According to r2SCAN, cubic WGa4(321) (No. 229) has an electron work function of 4.3 eV.
According to r²SCAN+rVV10, tetragonal Ca4Be3(SeO4)F12 (No. 81) has a volume per atom of 11 Å³/atom.
At the r2SCAN level, monoclinic MnRuTe4 (No. 10) shows a density ρ of 7.31 g/cm^3, an energy relative to the most stable decomposition products of 77 meV per atom, a cohesive energy of 3.43 eV/atom and a total density of states (TDOS) at E_F of 0.30 per eV per atom.
At the r2SCAN level, hexagonal CsLaAu2As2 (No. 194) shows a density ρ of 8.06 g/cm^3, an energy relative to the most stable decomposition products of 4 meV per atom, a cohesive energy of 3.78 eV/atom and a total density of states (TDOS) at E_F of 0.05 per eV per atom.
According to r2SCAN, rhombohedral RbHf7N8 (No. 166) has a bulk elastic modulus of 207 GPa.
At the r²SCAN+D4 level, HfTaSe4 (P2/m) shows a shear modulus of 25 GPa and a Young's modulus of 61 GPa.
At the HSE06 level, monoclinic GdBiO3 (No. 11) shows a theoretical band gap of 3.3 eV. When GdBiO3 (fluorite-type cubic, Fm-3m) is measured, the band gap is 2.25 eV (powder, UV-Vis diffuse reflectance).
At the r2SCAN level, tetragonal Al4SnTe4 (No. 82) shows a volume per atom of 32 Å³/atom.
According to PBEsol, trigonal Ho2ScHfRe6Os2 (No. 156) has a bulk elastic modulus of 243 GPa.
At the PBEsol level, the (001) surface of Ta5CuAu4 (Cmmm) shows a specific surface energy of 1.9 J/m².
According to HSE06, Sr9Sn3O2 (P-3m1) has a theoretical band gap of 0.3 eV.
According to r²SCAN+rVV10, GdIn17Ga18As36 (P-4m2) has a formation energy of -0.4 eV/atom.